Simulation summary

## AlBe4Li (#216)
r²SCAN results
cell volume per atom: 9.9 Å^3/atom

## Ag6F12V (#2)
r²SCANh results
cell volume per atom: 14.8 Å^3/atom

## KCoN (P21/c)
r²SCAN results
cell volume per atom: 18.4 Å^3/atom

## Mg2Te3O8 (C2/c)
r²SCAN results
cell volume per atom: 14.6 Å^3/atom

## Ge4Mn4NdSm (#123)
r²SCAN results
cell volume per atom: 18.8 Å^3/atom

## Ga3OsY2 (#8)
r²SCAN results
cell volume per atom: 19.9 Å^3/atom

## CGeMn3 (#166)
revTPSS results
cell volume per atom: 10.9 Å^3/atom
expt.: CGeMn3 (I4/mcm): volume = 11.68 Å³/atom (diffraction)

## Na2SiTe4 (P21/c)
HSEsol results
cell volume per atom: 32.0 Å^3/atom

## Ba2GeRh (#160)
r²SCAN results
cell volume per atom: 37.8 Å^3/atom

## rutile O2Pd
r²SCAN results
cell volume per atom: 10.7 Å^3/atom

## B1 AsY
r²SCAN results
cell volume per atom: 24.7 Å^3/atom
expt.: volume = 24.21 Å³/atom (diffraction)

## SZr (#129)
r²SCAN results
cell volume per atom: 18.0 Å^3/atom
expt.: volume = 19.88 Å³/atom (diffraction)

## zinc blende BiGa (#216)
r²SCAN+D4 results
cell volume per atom: 31.6 Å^3/atom

## AlC3Ta4 MAX phase
r²SCAN results
cell volume per atom: 12.8 Å^3/atom
expt.: volume = 12.64 Å³/atom (293 K, diffraction)

## CsBaPO4 (P21/m)
r²SCAN results
cell volume per atom: 20.4 Å^3/atom

## NaPb2Pt (#63)
revTPSS results
cell volume per atom: 24.7 Å^3/atom

## CuFe2O12V3 (#2)
r²SCAN+U results
cell volume per atom: 12.8 Å^3/atom

## wurtzite HgS
GGA-PBEsol results
cell volume per atom: 25.4 Å^3/atom
expt.: HgS (F-43m): volume = 25.05 Å³/atom (diffraction)

## CuCrRhSe4 (Imma)
r²SCAN results
cell volume per atom: 19.6 Å^3/atom

## Fe13Ir3 (P4/mmm)
r²SCAN results
cell volume per atom: 12.5 Å^3/atom

## YGa3N4 (Cm)
r²SCAN results
cell volume per atom: 13.0 Å^3/atom

## Mn2Ni (#62)
r²SCAN results
cell volume per atom: 12.9 Å^3/atom

## Ba2CaFO5Sb (#107)
r²SCAN results
cell volume per atom: 15.4 Å^3/atom

## FePt2 (#141)
r²SCAN results
cell volume per atom: 14.4 Å^3/atom